PBEsol run on FMg2MoN2 (P-6m2) finished: a = 2.988 angstrom, c = 8.794 angstrom, density = 4.678 g cm⁻³, average nearest-neighbor distance = 2.002 angstrom
PBEsol run on ordered Ga1.5Al0.5O3 (Cm), -1% axial strain in the [010] direction finished: a = 12.21 angstrom, b lattice parameter = 2.976 angstrom, c = 5.773 angstrom, density = 5.416 g cm⁻³, average nearest-neighbor distance = 1.856 angstrom, shortest Al nearest-neighbour distance = 1.873 angstrom
PBEsol run on ordered Al0.25Ga0.75N (P3m1), -2.25% axial strain in the [11-20] direction finished: a = 3.164 angstrom, c = 10.32 angstrom, density = 5.505 g cm⁻³, average nearest-neighbor distance = 1.916 angstrom, shortest Ga nearest-neighbour distance = 1.926 angstrom, longest Ga–neighbour distance in the first coordination sphere = 1.957 angstrom
LDA run on Mg2O3Zn (P-3m1) finished: a = 2.963 angstrom, c = 7.223 angstrom, density = 4.899 g cm⁻³, average nearest-neighbor distance = 2.083 angstrom, shortest Mg nearest-neighbour distance = 2.073 angstrom, longest Mg–neighbour distance in the first coordination sphere = 2.089 angstrom
PBEsol run on S5SeZn6 (P3m1), (0001) biaxial strain, ε = -2% finished: a = 3.738 angstrom, c = 18.99 angstrom, density = 4.565 g cm⁻³, average nearest-neighbor distance = 2.308 angstrom, shortest Se nearest-neighbour distance = 2.372 angstrom, longest Se–neighbour distance in the first coordination sphere = 2.427 angstrom
PBE run on SnSi3CGe3 (Cm), +1.2% uniaxial strain along [001] finished: a = 12.66 angstrom, b lattice parameter = 3.866 angstrom, c = 6.787 angstrom, density = 4.390 g cm⁻³, average nearest-neighbor distance = 2.210 angstrom, shortest C nearest-neighbour distance = 1.914 angstrom
r²SCAN run on C4Hf5N (R-3m), (0001) biaxial strain, ε = +3.6% finished: a = 3.382 angstrom, c = 39.22 angstrom, density = 12.24 g cm⁻³, average nearest-neighbor distance = 2.317 angstrom, shortest N nearest-neighbour distance = 2.373 angstrom, longest N–neighbour distance in the first coordination sphere = 2.373 angstrom
PBEsol run on Al3InMg2O8 (Cm), (100) biaxial strain, ε = -0.8% finished: a = 16.87 angstrom, b lattice parameter = 3.150 angstrom, c = 5.492 angstrom, density = 4.265 g cm⁻³, average nearest-neighbor distance = 1.905 angstrom, shortest Al nearest-neighbour distance = 1.811 angstrom
PBE+U run on CoLiNa4O4 (Pmn2_1) finished: a = 7.086 angstrom, b lattice parameter = 6.354 angstrom, c = 5.964 angstrom
PBEsol run on ordered Ge0.25Si0.75O2 (C2/m), (100) biaxial strain, ε = +1% finished: a = 8.407 angstrom, b lattice parameter = 5.528 angstrom, c = 4.298 angstrom, density = 4.736 g cm⁻³, average nearest-neighbor distance = 1.790 angstrom, shortest O nearest-neighbour distance = 1.773 angstrom
r²SCAN run on C4HfMoTi2 (C2/m) finished: a = 10.34 angstrom, b lattice parameter = 3.122 angstrom, c = 5.404 angstrom, density = 8.092 g cm⁻³, average nearest-neighbor distance = 2.179 angstrom, lattice parameter β (conventional cell) = 100.2 deg
PBE run on MgCdZn2S4 (P3m1), +0.75% uniaxial strain along [11-20] finished: a = 3.970 angstrom, c = 13.04 angstrom, density = 3.672 g cm⁻³, average nearest-neighbor distance = 2.397 angstrom, shortest Zn nearest-neighbour distance = 2.348 angstrom, longest Zn–neighbour distance in the first coordination sphere = 2.414 angstrom
LDA run on AuCuSn2 (R-3), +2% biaxial strain in the (0001) plane finished: a = 7.409 angstrom, c = 15.47 angstrom, density = 10.12 g cm⁻³, average nearest-neighbor distance = 2.592 angstrom, shortest Sn nearest-neighbour distance = 2.642 angstrom, longest Sn–neighbour distance in the first coordination sphere = 2.923 angstrom
PBE run on Ba2O6PbZr (Fm-3m) finished: a = 8.558 angstrom, density = 7.089 g cm⁻³, average nearest-neighbor distance = 2.290 angstrom, shortest O nearest-neighbour distance = 2.095 angstrom, longest O–neighbour distance in the first coordination sphere = 2.184 angstrom
PBE run on K2LiO6Os2 (R-3) finished: a = 5.444 angstrom, c = 18.40 angstrom, density = 5.923 g cm⁻³, average nearest-neighbor distance = 2.164 angstrom, shortest O nearest-neighbour distance = 2.003 angstrom, longest O–neighbour distance in the first coordination sphere = 2.009 angstrom
PBE+U run on Mn7Co5O16 (C2) finished: a = 8.715 angstrom, b lattice parameter = 8.203 angstrom, c = 8.374 angstrom, lattice parameter β (conventional cell) = 90.00 deg
PBEsol run on Co2FePt (Pmm2), +0.8% axial strain in the [010] direction finished: a = 2.619 angstrom, b lattice parameter = 4.171 angstrom, c = 4.386 angstrom, density = 12.78 g cm⁻³, average nearest-neighbor distance = 2.508 angstrom, shortest Fe nearest-neighbour distance = 2.472 angstrom
PBE+D3(BJ) run on CdCl2 (cadmium chloride) (R-3m), (0001) biaxial strain, ε = -1% finished: a = 3.818 angstrom, c = 17.75 angstrom, density = 4.077 g cm⁻³, average nearest-neighbor distance = 2.645 angstrom, shortest Cd nearest-neighbour distance = 2.645 angstrom, longest Cd–neighbour distance in the first coordination sphere = 2.645 angstrom; vs measured: unstrained CdCl2 (C19, R-3m): a = 3.844, c = 17.489 Å; unstrained CdCl2 (R-3m): density = 4.05 g/cm³ (given as relative density)
PBEsol run on InAlN2 (P3m1), -1% biaxial strain in the (11-20) plane finished: a = 3.289 angstrom, c = 5.394 angstrom, density = 5.529 g cm⁻³, average nearest-neighbor distance = 1.943 angstrom, shortest N nearest-neighbour distance = 1.857 angstrom, longest N–neighbour distance in the first coordination sphere = 2.163 angstrom
r²SCAN run on AuGaLi2 (F-43m), 10 GPa finished: a = 5.949 angstrom, density = 8.852 g cm⁻³, average nearest-neighbor distance = 2.576 angstrom, shortest Ga nearest-neighbour distance = 2.576 angstrom, longest Ga–neighbour distance in the first coordination sphere = 2.576 angstrom, volume change = -10.45 %; vs measured: AuGaLi2 (F-43m) at ambient pressure: a = 6.188 Å
PBEsol run on cubic germanium selenide finished: a = 5.558 angstrom, density = 5.864 g cm⁻³, average nearest-neighbor distance = 2.779 angstrom; vs measured: a = 5.73 Å (high-temperature cubic B1); GeSe (orthorhombic, Pnma): density = 5.6 g/cm³ (298 K)
PBE run on BeZnSeTe (P3m1) finished: a = 4.022 angstrom, c = 6.615 angstrom, density = 5.035 g cm⁻³, average nearest-neighbor distance = 2.359 angstrom, shortest Be nearest-neighbour distance = 2.243 angstrom, longest Be–neighbour distance in the first coordination sphere = 2.467 angstrom
PBE run on WTiO4 (Cmmm) finished: a = 6.684 angstrom, b lattice parameter = 6.924 angstrom, c = 2.876 angstrom, density = 7.378 g cm⁻³, average nearest-neighbor distance = 1.992 angstrom, shortest W nearest-neighbour distance = 1.974 angstrom
PBE run on LuSbPNF2 (Pm), +1.6% biaxial strain in the (010) plane finished: a = 7.195 angstrom, b lattice parameter = 3.741 angstrom, c = 8.444 angstrom, density = 5.600 g cm⁻³, average nearest-neighbor distance = 2.162 angstrom, shortest Lu nearest-neighbour distance = 2.017 angstrom
PBEsol run on CoMnNi2 (Pmmm) finished: a = 2.465 angstrom, b lattice parameter = 3.501 angstrom, c = 4.948 angstrom, density = 8.992 g cm⁻³, average nearest-neighbor distance = 2.440 angstrom
PBEsol run on Ba2O9SrTi3 (Cm), (001) biaxial strain, ε = +1.5% finished: a = 5.707 angstrom, b lattice parameter = 17.07 angstrom, c = 3.910 angstrom, density = 5.668 g cm⁻³, average nearest-neighbor distance = 2.056 angstrom, shortest Ba nearest-neighbour distance = 2.752 angstrom
PBEsol run on AlAs4GaIn2 (Pmm2), (010) biaxial strain, ε = +1.2% finished: a = 4.203 angstrom, b lattice parameter = 4.127 angstrom, c = 11.91 angstrom, density = 5.033 g cm⁻³, average nearest-neighbor distance = 2.540 angstrom, shortest Ga nearest-neighbour distance = 2.496 angstrom
PBE run on Ca2F6Sr (I4/mmm), (001) biaxial strain, ε = +1% finished: a = 4.013 angstrom, c = 16.86 angstrom, density = 3.447 g cm⁻³, average nearest-neighbor distance = 2.433 angstrom, shortest F nearest-neighbour distance = 2.422 angstrom, longest F–neighbour distance in the first coordination sphere = 2.989 angstrom
PBEsol run on wurtzite gallium phosphide finished: a = 3.831 angstrom, c = 6.316 angstrom, density = 4.167 g cm⁻³, average nearest-neighbor distance = 2.351 angstrom, smallest separation between any gallium atom and another atom = 2.351 angstrom; vs measured: GaP (P63mc): a = 3.842, c = 6.335 Å (nanostructure, synchrotron X-ray diffraction); GaP (cubic -43m, F-43m): density = 4130 kg/m³, or 4.13 g/cm³
PBE run on CoGe4Pt3 (Pm), (001) biaxial strain, ε = +2.25% finished: a = 5.736 angstrom, b lattice parameter = 3.764 angstrom, c = 6.018 angstrom, density = 11.95 g cm⁻³, average nearest-neighbor distance = 2.465 angstrom, shortest Ge nearest-neighbour distance = 2.423 angstrom
PBEsol run on MnGa2SiO6 (P-6m2), at 9 GPa finished: a = 3.112 angstrom, c = 11.75 angstrom, density = 5.367 g cm⁻³, average nearest-neighbor distance = 1.828 angstrom, shortest Si nearest-neighbour distance = 1.702 angstrom, longest Si–neighbour distance in the first coordination sphere = 1.797 angstrom
PBE+D3(BJ) run on B5GaN4P2 (Amm2) finished: a = 6.728 angstrom, b lattice parameter = 2.825 angstrom, c = 15.15 angstrom, density = 2.787 g cm⁻³, average nearest-neighbor distance = 1.561 angstrom, shortest N nearest-neighbour distance = 1.386 angstrom